compound, functional, volume [Å³ per atom], lab value
monoclinic Cu6Sn5, OFR2, 17, volume = 17.78 Å³/atom (diffraction)
Fe2P-type Pt2Ge, rev-vdW-DF2, 16, -